Calculated properties

* CaMg2Sb2 (P-3m1), at 1 GPa: DFT (PBEsol) orientationally averaged effective hole mass (harmonic average) 0.207 m0
* rock salt ScAs (#225): DFT (PBEsol) bulk modulus K 93 GPa
* HfSiSe (#129), with the lattice vectors of HfSiS: DFT-LDA calculated band gap Eg 0.0 eV
* W2TaMo (#99), with the lattice vectors of TiTaW2: optB88-vdW DOS near EF (about ±0.2 eV) 0.451 states/eV per atom, mean Fermi speed 7.199 10⁵ m/s
* AlMo2Nb (#123): DFT (PBEsol) crystal density 8.203 g/cm^3, average nearest-neighbor distance 2.703 angstrom, a 3.322 angstrom, length of lattice vector c 5.718 angstrom, average distance from the Mo site to its 14 nearest neighbors 2.930 angstrom
* Na2Te (#225), external pressure of 6 GPa: AM05 (remark: doubtful) orientationally averaged effective hole mass (harmonic average) 0.620 m0
* rock salt TaC (#225), external pressure of 4 GPa: CHGNet 0.3.0 (machine-learned potential) mean atomic volume 11 Å^3/atom [experimental value: TaC (Fm-3m) at ambient pressure: volume = 11.04 Å³/atom (diffraction)]
* YLuCo6B4 (P6/mmm): DFT-LDA DOS near EF (about ±0.4 eV) 0.616 states/eV per atom, mixing energy relative to YCo3B2 and LuCo3B2 in the P6/mmm structure 1.057 meV per atom
* cristobalite-type BAsO4: DFT (PBEsol) bulk modulus K 52 GPa [experimental value: bulk modulus = 49 GPa (powder, high-pressure X-ray diffraction)]
* hexagonal close-packed Re, (0001)-plane biaxial strain: +2.4%, cell clamped out of plane: DFT (PBE) lowest optical-branch frequency at the BZ center (negative for an imaginary mode) 31.10 cm^-1
* delafossite CuLaO2, external pressure of 4 GPa: DFT (PBEsol) (remark: without LO-TO splitting) maximum zone-center phonon frequency (no LO-TO splitting) 673 cm^-1 [experimental value: CuLaO2 (3-layer polytype, R-3m) at ambient pressure: highest zone-centre phonon = 652 cm⁻¹ (powder, Raman)]
* PtAg (#123): DFT-LDA (remark: doubtful: the cell and its end members may not have kept one structure) alloy formation energy referenced to the Fm-3m phases of platinum and silver 62.62 meV per atom
* Sc2BC2 (I4/mmm): MACE-MPA-0 (machine-learned potential) E_f -0.6 eV atom⁻¹
* gamma-VH2 (#225): DFT-LDA DOS near EF (about ±0.2 eV) 0.451 states/eV per atom, mean Fermi speed 3.559 10⁵ m/s
* fluorite-type LaH2 (Fm-3m): r2SCAN meta-GGA (remark: without LO-TO splitting) maximum zone-center phonon frequency (no LO-TO splitting) 962 cm^-1
* zinc blende SiGe: DFT (PBE) (remark: without LO-TO splitting) maximum zone-center phonon frequency (no LO-TO splitting) 401 cm^-1 [experimental value: Si0.5Ge0.5 (diamond-type random alloy, Fd-3m): highest zone-centre phonon = 490 cm⁻¹ (film, 300 K, Raman scattering)]